First-principles data

crystal & space group & case & measured & method & theoretical direct gap E$_g$,dir [eV] \\
\hline
ordered Mg$_{0.5}$Zn$_{0.5}$O(11$\bar{2}$0) surface & R$\bar{3}$m, #166 & 7.5-Å-thick slab & Mg0.5Zn0.5O (alloy, P63mc): band gap 4.5 eV (film) & DFT-PBE & 0.866 \\
SnSSe & P3m1, #156 & 2D form, 2-layer-thick film & - & r²SCAN+rVV10 & 1.550 \\
ordered Bi$_2$S$_{0.5}$Se$_{2.5}$ & Pm, #6 & - & - & HSE06@PBE & 0.683 \\
zirconium orthogermanate(010) surface & Cmmm, #65 & 6.7-Å-thick slab & - & HSE06@PBE & 3.690 \\